r²SCAN+rVV10 run on A15 AuZr₃ (221) finished: surface energy γ = 2.14 J/m²
derived from AMSET without the carriers' screening of phonons (r²SCAN's bands fitted to HSE06's, with spin-orbit coupling), and from the phonons' Boltzmann equation (r²SCAN+rVV10) run on wurtzite-derived Mg₂PN₃ finished: dimensionless figure of merit at 600 K, optimised over electron concentration, with the phonon thermal conductivity scaled from 300 K = 0.0338
DFT (r2SCAN) run on hexagonal SnCdGd (30-32) (P-62m) finished: work function = 3.74 eV
r²SCAN+rVV10 run on monoclinic tetrachlorogermane (P2₁/c) finished: E_f = -1.16 eV/atom
r²SCAN+U run on Ni2FePdO6 (R3) finished: bulk elastic modulus = 197 GPa
r²SCAN+rVV10 run on rhombohedral Pt₂Sr₃ (R-3) finished: magnetization M = 0.00 μB/atom
DFT (r2SCAN) run on tetragonal SnMg₂SiP₄ (I-4) finished: max. principal κ_L (300 K, BTE, r2SCAN) = 17.04 W m-1 K-1, increase in κ_L from natural abundance to isotopically pure at 300 K in r2SCAN = 4.9 %
DFT (r2SCAN) run on monoclinic TiGa₂O₅ (P2₁/c), NSP calculation finished: calculated smallest direct gap = 3.31 eV
DFT (r2SCAN) run on monoclinic AlYSe₃ (P2₁/c), temperature: 300 finished: max. principal κ_L (300 K, BTE, r2SCAN) = 0.95 W m-1 K-1, isotope-pure κ_ph at T = 300 K, averaged over directions (BTE, r2SCAN) = 0.90 W m-1 K-1, fractional four-phonon contribution to the inverse lifetime of heat-carrying phonons at 300 K from Boltzmann transport theory at the r2SCAN level = 17.0 %, phonon mean free path at 50% cumulative lattice thermal conductivity at 300 K (BTE, r2SCAN) = 11.2 nm, a-axis lattice thermal conductivity at 300 K (r2SCAN, phonon BTE) = 0.86 W m-1 K-1, κ_ph(300 K) parallel to b from the Peierls–Boltzmann equation at the r²SCAN level = 0.95 W m-1 K-1
DFT (r2SCAN) run on HfZr4N4 (C2/m) finished: α_V/3 at 300 K (r2SCAN, full QHA) = 6.5 ppm/K, r²SCAN fraction of the positive part of CTE(300 K) compensated by modes with γ_i < 0 = 0.00 %, thermal pressure slope ΔP_th/ΔT from 300 to 1000 K (r2SCAN) = 4.80 MPa/K
DFT (r2SCAN) run on double perovskite NbScBa₂O₆ (211) finished: surface energy γ = 1.38 J/m²
hybrid DFT (HSE06) run on orthorhombic GaMg₂BiN₄ (Pmn2₁) finished: a-axis lattice thermal conductivity at 300 K (BTE, HSE06) = 56.00 W m-1 K-1, κ_ph,b (300 K, HSE06 BTE) = 40.95 W m-1 K-1, κ_L,c (300 K, BTE, HSE06) = 50.09 W m-1 K-1, thermal-conductivity-weighted median phonon mean free path at 300 K from HSE06 BTE calculations = 663.5 nm, isotopically pure mean κ_L at 300 K (HSE06, BTE) = 50.20 W m-1 K-1, Γ_4ph/Γ_total of heat-carrying modes (300 K, BTE, HSE06) = 2.8 %
Boltzmann equation in r²SCAN+U run on orthorhombic VScO₃ (Ibca), temperature: 300 finished: average phonon linewidth-to-frequency ratio at 300 K from the Boltzmann transport equation with r2SCAN+U = 0.97 %, coherence fraction κ_C/κ_L at 300 K (r2SCAN+U, BTE) = 5.50 %
strained cells' levels (r²SCAN, without spin-orbit coupling) run on orthorhombic Cd₂MgSe₃ (Cmc2₁), temperature: 600, bands: hse06, carriers: electrons, doping: 19 finished: deformation potential Ξ of the conduction band = 3.7 eV
r²SCAN, harmonic run on Y2ZrN3 (I4/mmm) finished: r2SCAN-calculated lowest optical vibrational frequency at Γ (minus sign for imaginary modes) = 167 1/cm, highest Γ-point phonon frequency without LO-TO splitting (r2SCAN) = 550 1/cm, r2SCAN minimum phonon frequency ω_min over cell-doubling modes (< 0 if imaginary) = 96 1/cm, largest-magnitude imaginary frequency in the r2SCAN phonon spectrum (shown as negative, 0 if none) = 0 1/cm, maximum phonon frequency (r2SCAN) = 585 1/cm, avg. phonon freq. (DFT, r2SCAN) = 311 1/cm
DFT (LDA) run on rhombohedral lithium titanium disulfide (R3m) finished: bulk elastic modulus = 77 GPa
DFT (r2SCAN) run on rhombohedral NiBa₃O₄ (R3c) finished: lowest Γ-point optical vibrational wavenumber = 59 1/cm
hybrid DFT (HSE06) run on rhombohedral cadmium(II) telluride (R3m) finished: magnetization M = 0.00 μB/atom
r²SCAN+U+rVV10 run on monoclinic MnLiCl₃ (C2/m) finished: shear modulus of elasticity = 18 GPa, Young modulus = 44 GPa
phonons alone in r²SCAN, at 300 K run on tetragonal Ag₅Sc₄La (P4/mmm) finished: electronic mean free path ℓ at T = 300 K from r²SCAN, with any spin–orbit coupling correction included = 3.8 nm, resistivity due to electron-phonon scattering at 300 K = 35.77 μΩ·cm
r²SCAN+rVV10 run on rhombohedral Bi₆TeO₁₂ (R-3) finished: mean atomic volume = 15.3 A^3/atom
DFT (r2SCAN) run on Sr3Ga2O6 (I4/mmm) finished: lowest Γ-point optical vibrational wavenumber = 85 1/cm
Boltzmann equation in r²SCAN+U run on tetragonal VGa₂O₄ (P4₁22), temperature: 300, grain: 50 finished: average phonon linewidth-to-frequency ratio at 300 K from the Boltzmann transport equation with r2SCAN+U = 0.86 %, coherence fraction κ_C/κ_L at 300 K (r2SCAN+U, BTE) = 1.86 %
DFT (r2SCAN) run on ThCr2Si2-type Co₂LaSi₂ (105) finished: surface energy γ = 1.50 J/m²
DFT (r2SCAN) run on Sc4Ge3 (I-43d), (321) surface finished: surface energy γ = 1.47 J/m²
DFT-PBEsol run on La3Se4 (I-43d) finished: calculated band gap E_g = 0.00 eV; vs measured: band gap = 0 eV (a metal, no gap)
anisotropic Eliashberg theory in PBEsol run on rhombohedral Zr₂Te₃ (R-3) finished: superconducting transition temperature from anisotropic Eliashberg theory = 0.6 K
DFT (r2SCAN) run on triclinic CaAs₂P (100) (P-1) finished: IP = 3.44 eV
r²SCAN+U run on orthorhombic WHo₃O₇ (C222₁) (remark: 4f moments left out; the magnetic order is undecided) finished: max. atomic moment = 0.44 μ_B, magnetization = 0.08 T, lowest energy among non-FM spin configurations, referenced to FM = 0.0 meV per magnetic atom
r²SCAN+rVV10 run on rhombohedral bismuth arsenide (R3m) finished: α_V/3 at 300 K (r2SCAN, full QHA) = 11.5 ppm/K, r²SCAN fraction of the positive part of CTE(300 K) compensated by modes with γ_i < 0 = 2 %
r²SCAN+rVV10 run on Pb3O2Se (Cmcm) finished: density = 8.58 g/cm³, E_hull (compound itself excluded from the hull) = 62 meV/atom, atomization energy per atom = 3.96 eV/atom
r²SCAN+U run on monoclinic Nb₂Cu₂O₇ (C2/c) finished: mean atomic volume = 13.7 A^3/atom